AlB2-type TaB2 in P6/mmm, #191, -1.5% uniaxial strain along [0001] by r²SCAN => DOS within ~0.2 eV of EF 0.308 states/eV per atom, mean carrier speed at the Fermi energy 9.265 10⁵ m/s, energy difference ΔE with respect to the unstrained lattice 2.383 meV/atom, uniaxial stress (+ tensile, − compressive) -5.547 GPa
AuGaSeTe in P-6m2, #187 by LDA => DOS within ~0.2 eV of EF 0.360 states/eV per atom
LaCoPtSi2 in P4/nmm, #129, spins alternating (100) planes by LDA => DOS within ~0.2 eV of EF 0.615 states/eV per atom, spin polarization near EF 10.89 %, largest atomic spin magnetic moment 0.416 Bohr magnetons, total energy with respect to the ferromagnetically initialised solution 0.00 meV per Co atom
ScZr8 in P6/mmm, #191 by v2-sregTM => DOS within ~0.2 eV of EF 0.668 states/eV per atom
Zr2CoNiSi2 in C2/m, #12, +1.5% uniaxial strain along [100] by GGA-PBEsol => DOS within ~0.2 eV of EF 0.591 states/eV per atom, energy difference ΔE with respect to the unstrained lattice 2.921 meV/atom, uniaxial stress (+ tensile, − compressive) 4.062 GPa
YbAg2P2 in P-3m1, #164, on the lattice of YbZn2P2 by GGA-PBEsol => DOS within ~0.2 eV of EF 0.847 states/eV per atom, shear modulus (VRH average) 42.02 GPa, Hill-averaged Young's modulus 112.0 GPa, elastic tensor component C11 169.1 GPa, elastic tensor component C12 88.13 GPa, elastic tensor component C13 86.43 GPa
Cd2PtSn in Cmc2_1, #36, +1% uniaxial strain along [001] by r²SCAN => DOS within ~0.2 eV of EF 0.328 states/eV per atom, energy difference ΔE with respect to the unstrained lattice 0.386 meV/atom, uniaxial stress (+ tensile, − compressive) 0.760 GPa
Pb2FeTaO6 in Pmm2, #25, +1% uniaxial strain along [001] by GGA-PBEsol (remark: not the ground state) => DOS within ~0.2 eV of EF 0.303 states/eV per atom, spin polarization near EF -49.10 %, largest atomic spin magnetic moment 3.360 Bohr magnetons, energy difference ΔE with respect to the unstrained lattice 0.596 meV/atom, uniaxial stress (+ tensile, − compressive) 1.584 GPa; vs lab value: unstrained Pb2FeTaO6 (alloy, R3m): ordered moment = 3.08 μB (for Fe, 10 K, neutron powder diffraction)